Calculated properties

According to DFT-PBEsol, F6 Ni1 Pt1 (space group R3̄) has a theoretical band gap of 1.0 eV.
According to DFT-PBEsol, C1 N1 V1 Zr1 (space group R3m) has an atomic volume of 10 Å³ per atom.
At the HSEsol level, Br6 Ga1 K1 (space group P1) (lattice parameters set to RbGaBr₆ values) shows a theoretical minimum direct band gap of 3.432 eV.
According to WC, InAlS3 (space group R3c) (+2% biaxial strain in the (0001) plane, other dimensions held) has a theoretical band gap of 1.2 eV.
According to DFT-PBEsol, Ba2 Bi1 In1 O6 (space group P4/mmm) (P4/mmm site ordering, fraction of unlike pairs = 67%) has a configurational energy (Fm3̄m ordering taken as zero) of 14.28 meV/atom.
Experiment gives unstrained Fe3Ge (hexagonal D0_19 (ε), P63/mmc) a saturation moment per atom of 1.65 μB (0 K). At the DFT (LDA) level, epsilon-Fe₃Ge (+2.4% uniaxial strain parallel to [0001]) shows a magnetic moment per atom of 1.5 μ_B/atom.
In the lab, unstrained SnS (Pnma) shows a volume of 24.19 Å³/atom (diffraction). At the PET-MAD-S 1.6 (machine-learned potential) level, stannous sulfide (space group P2₁/m) (under biaxial strain of -1.5% in the (010) plane) shows an atomic volume of 25 Å³ per atom.
At the DFT-HSE06 level, cubic Pt₃Al (under biaxial strain of +2% in the (111) plane, other dimensions fixed) shows a theoretical band gap of 0.0 eV.
According to DFT-HSE06, Al1 Na1 O6 Pb1 Sn1 (space group R3) has a cell parameter a of 5.282 Å, a c lattice constant of 14.50 Å, a density ρ of 6.710 g/cc and an avg. NN distance rNN of 1.986 Å.
At the MACE-MPA-0 (machine-learned potential) level, Ca2 Ir3 Pb1 (space group R3̄m) shows a lowest zone-center optical phonon frequency (negative if imaginary) of 29.92 cm^-1.
At the HSE12s level, lanthanum monosilicate (space group C2/c) (under biaxial strain of +3% in the (001) plane) shows an electron effective mass m* of 0.66 m_0.
According to WC, Ga3 In2 P3 Sb2 (space group R3m) (remark: doubtful: it includes the strain energy of another functional's geometry) has an E_form of -0.1 eV atom⁻¹.
According to PET-MAD-S 1.6 (machine-learned potential), Cu2C3S3 (space group P-1) has a Voigt–Reuss–Hill shear modulus of 21.40 GPa, a modulus of elasticity (Hill average) of 56.68 GPa, a VRH Poisson's ratio of 0.324, an aggregate compressional wave velocity VP of 4.748 km s⁻¹, a transverse elastic wave velocity in the polycrystal of 2.422 km s⁻¹ and an elastic Debye temperature θD of 329.4 K.
According to DFT-r2SCAN, Ag2 Al8 Ni2 Ru1 W3 (space group Fmmm) has a density ρ of 8.698 g/cc, an avg. NN distance rNN of 2.558 Å, a cell parameter a of 6.644 Å, a cell parameter along the b axis of 11.63 Å, a c lattice constant of 11.88 Å and an average of the 14 shortest interatomic distances from the Ag site of 2.863 Å.
At the DFT-PBEsol level, C3 Ga1 Ge2 N1 Si1 (space group Pm) shows an atomic volume of 11 Å³ per atom.
According to r2SCAN+D3(BJ), C6H18N8O6Te2 (space group P-1) has a compression modulus of 17 GPa.